crystal  symmetry  system  theory  remark  computed min. direct gap [eV]  experiment
xanthoconite (silver thioarsenite)  -  -  HSE06@PBE  -  2.741  Ag3AsS3 (R3c): smallest direct gap = 2.17 eV (optical absorption)
Ga5BAs6  P3m1  -  HSEsol  -  0.494  -
defect chalcopyrite ZnGa2Se4  I-4  +1% biaxial strain in the (001) plane  HSE06@PBE  -  2.412  unstrained ZnGa2Se4 (defect chalcopyrite, I-4): band gap = 2.2 eV (298 K, approximate)
ZrSiC2  P63mc  (0001) plane strained biaxially by +1.2%  PBEsol  -  0.884  -
rubidium telluride (Rb2Te)  Fm-3m  using the Rb2Se cell parameters  r2SCAN  -  3.001  -
Pb5Zn3S7Se  P3m1  -  LDA  -  1.084  -
germanium difluoride (GeF2)  P212121  -  HSE06@PBE  -  5.583  -
ordered AlSe0.5S0.5  P-6m2  (0001) plane strained biaxially by -2.25%  PBE  -  2.366  -
ordered Ba0.5Sr0.5TiO3  Pm  -  PW91  -  2.386  Ba0.5Sr0.5TiO3 (alloy, Pm-3m): smallest direct gap = 3.96 eV (film, optical transmittance)
Zn2STe  P63mc  -  WC  -  0.221  -
Tl2Cu2SnS4  Ibam  (100) plane strained biaxially by -1.2%  PBEsol  doubtful: the gap is so narrow that the bands may be crossed or inverted  0.565  -
rocksalt lithium bromide  Fm-3m  -  GW (G0W0@LDA)  -  7.221  band gap = 7.6 eV (rock salt, mostly low-temperature values)
CdHg5Te6  C2  (001) plane strained biaxially by +3%  HSE06@PBE  -  1.247  -
CsBa2PI2  P-6m2  -  PBE0  -  2.716  -
Zn3SSe2  P3m1  +1% uniaxial strain along [1-100], other dimensions held  GW (G0W0@PBE)  -  2.325  -
Ga5InN6  P2/m  -  GW (G0W0@PBE)  -  1.948  -
Ga2AlAs3  P3m1  -  GW (G0W0@LDA)  -  1.395  -
bismuth thiophosphate (BiPS4)  I-4  -  WC  -  1.235  -
Al2NP  P-6m2  -  PBE+D3(BJ)  doubtful: it relaxed to a cell whose proportions differ from the given one's by over 8%  0.614  -
Tl3PBr6  Fm-3m  0.5 GPa  PBE0@PBE  -  1.597  -
rubidium cadmium bromide (RbCdBr3)  Pm-3m  -  r²SCANh  -  2.700  -
HfNF  F-43m  ε_[111] = -1.2%, uniaxial  PBEsol  -  4.108  -
Hf2ZrS6  C2/m  (001) plane strained biaxially by -1.5%  PBE0@PBE  -  2.412  -
cubic STO  -  ε_[001] = +1%, uniaxial  r²SCAN0  -  4.603  unstrained SrTiO3 (perovskite, Pm-3m): smallest direct gap = 3.75 eV (ellipsometry)
LaYGeI2  -  2D sheet, biaxial in-plane strain ε = +0.75%  HSE06@PBE  -  1.052  -
quicklime (CaO)  -  3 GPa  GW (G0W0@PBE)  -  6.388  CaO (NaCl type, Fm-3m) at ambient pressure: smallest direct gap = 6.88 eV (single crystal, 2 K, direct gap at X point)
Zr2PtNiSn2  R3m  -  GW (G0W0@PBEsol)  -  1.298  -
ordered Sn0.5Ge0.5S0.25Se0.75  Pm  -  B3LYP  -  2.037  -
SnGeSi2O8  Cmm2  +3.6% uniaxial strain along [100], other dimensions held  PBEsol  -  2.026  -
ordered Sc0.5In0.5N  P3m1  -  GW (G0W0@PBE)  -  2.212  -
ordered Mg0.5Cd0.5Si0.5Ge0.5O3  R3  -  PBE0@PBE  -  5.272  -
Ba2BiTaS6  Fm-3m  4 GPa  PBE  -  1.113  -